Simulation summary

With PET-MAD-S 1.6 (machine-learned potential), we obtain for NiAs-type molybdenum mononitride (No. 194) a volume of 10.0 Å³ per atom. Experiment gives MoN (P63mc) a volume of 10.01 Å³/atom (diffraction).
With LDA, we obtain for bismuth on the hafnium site in HfNi₂Si₂ (No. 139) (site fraction 1/5) (remark: doubtful: it includes the strain energy of another functional's geometry) a substitution energy of 4.29 eV.